thortveitite-type magnesium diarsenate; DFT (r2SCAN); mean atomic volume 11.8 Å^3/atom; vs lab value: volume = 11.77 Å³/atom (diffraction)